DFT results

compound; symmetry; case; method; remark; result; measured
RuFeV2Ta4; P4/mmm, no. 123; m/n superlattice, m = 2, n = 2; PBEsol+DMFT; -; "largest persistent d-electron local moment in the paramagnet 0.331 Bohr magnetons; instantaneous d-shell moment (maximum over sites) 1.833 Bohr magnetons; effective mass enhancement 1.286"; -
Mo2V4MnTi; Pmmm, no. 47; m/n superlattice, m = 1, n = 1; PBEsol; -; V/N 13 Å³/atom; -
GdH3; P63/mmc; -; OFR2; -; magnetic moment per atom 1.7 μ_B/atom; -
AlPtMg; P6_3/mmc, no. 194; -; BEEF-vdW; -; V/N 16 Å³/atom; -
SnPt2Co2U; Imm2, no. 44; m/n superlattice, m = 1, n = 1; PET-OMat-S (machine-learned potential); -; V/N 16 Å³/atom; -
CaCu2O3; Pmmn; -; r2SCAN; -; ΔH_f -1.5 eV/atom; -
ordered Sn0.5Ge0.5Se2; P222_1, no. 17; m/n superlattice, m = 4, n = 4; PBEsol; -; V/N 29 Å³/atom; -
CaAsH; R3m; -; PBEsol+D3(BJ); -; bulk elastic modulus 49 GPa; -
Cr2B; I4/mcm; -; HSE06; -; ΔH_f 0.3 eV/atom; -
ZrHf2GeN4O2; P4mm, no. 99; m/n superlattice, m = 1, n = 1; BLYP; -; D(E) averaged from about 0.4 eV below to about 0.4 eV above E_F 0.074 states/eV per atom; -
Cd2HfAlPd4; P4/mmm; 1 + 1 superlattice; r2SCAN; -; D(E) averaged from about 0.4 eV below to about 0.4 eV above E_F 0.430 states/eV per atom; -
Ru2Mn2ScLuGe4; C222, no. 21; -; HSE06; -; magnetic moment per atom 0.6 μ_B/atom; -
Nb5Mn; Cmmm; -; r2SCAN; -; ΔH_f 0.1 eV/atom; -
RuO2; P42/mnm; -; vdW-DF-cx; -; D(E) averaged from about 0.4 eV below to about 0.4 eV above E_F 0.703 states/eV per atom; -
Mg4TiIn; Amm2; -; v2-sregTM; -; magnetic moment per atom 0.3 μ_B/atom; -
GaPdCoSr; Pmm2, no. 25; m/n superlattice, m = 1, n = 1; r2SCAN; -; "D(E) averaged from about 0.4 eV below to about 0.4 eV above E_F 0.558 states/eV per atom; spin polarization ratio near the Fermi energy -34.82 %; maximum local spin moment 1.559 Bohr magnetons"; -
AuLa2LiO2S2; P-4m2, no. 115; -; r2SCAN; -; ΔH_f -2.5 eV/atom; -
SnFeNbLi; F-43m, no. 216; -; HLE16; doubtful; direction-averaged hole mass m_h (harmonic mean) 1.132 m_0; -
Ni3W; P4/mmm, no. 123; -; OFR2; -; D(E) averaged from about 0.4 eV below to about 0.4 eV above E_F 1.498 states/eV per atom; -
BaSrCd2Bi2H2; P4mm; 1 + 1 superlattice; PET-OMAD-S (machine-learned potential); -; V/N 24 Å³/atom; -
PbAt2; -; sheet, two layers, parallel, At over a deeper At; TASK; -; electron affinity 3.0 eV; -
InAu3Cu3Ag; P-6m2, no. 187; m/n superlattice, m = 3, n = 3; PBEsol; doubtful: the k-mesh, or the interpolation on it, may be too coarse; D(E) averaged from about 0.4 eV below to about 0.4 eV above E_F 0.278 states/eV per atom; -
In2CaSrBaSb4; Cm, no. 8; m/n superlattice, m = 1, n = 1; TPSS; doubtful: it includes the strain energy of another functional's geometry; ΔH_f -0.7 eV/atom; -
galena (PbS); -; -; r2SCAN; -; "polycrystalline longitudinal sound velocity 3.683 km/s; polycrystalline transverse sound velocity 2.082 km/s; Debye temperature (elastic) 230.8 K"; longitudinal speed of sound = 3.75 km/s (298 K), transverse speed of sound = 1910 m/s (NaCl type), Debye temperature = 227 K (200 K, calorimetric)
VCaSrO3; P2/c, no. 13; m/n superlattice, m = 2, n = 2; HSE06; not the ground state; calculated bandgap energy 2.0 eV; -
NaCl-type InP; -; -; rSCAN; -; calculated bandgap energy 0.0 eV; InP (F-43m): band gap = 1.35 eV (300 K)
MgCdAt4; I-4; 1 + 1 superlattice; r²SCAN+SOC; -; average electron effective mass 0.21 m_0; -
RuFeLa2Ge2; P-4m2, no. 115; m/n superlattice, m = 1, n = 1; PBEsol+DMFT; -; "largest persistent d-electron local moment in the paramagnet 0.555 Bohr magnetons; instantaneous d-shell moment (maximum over sites) 1.860 Bohr magnetons; effective mass enhancement 1.294"; -
Ti6O; P-31m, no. 162; -; PBEsol; -; V/N 15 Å³/atom; volume = 15.43 Å³/atom (diffraction)
BiGa2As; P-4m2, no. 115; -; PBEsol; -; ΔH_f -0.1 eV/atom; -
ordered Al0.5Ga0.5N; R3m, no. 160; m/n superlattice, m = 2, n = 2; PET-MAD-S 1.6 (machine-learned potential); -; V/N 11 Å³/atom; -
Ga2TiCd; P4/mmm, no. 123; -; r2SCAN; -; bulk elastic modulus 103 GPa; -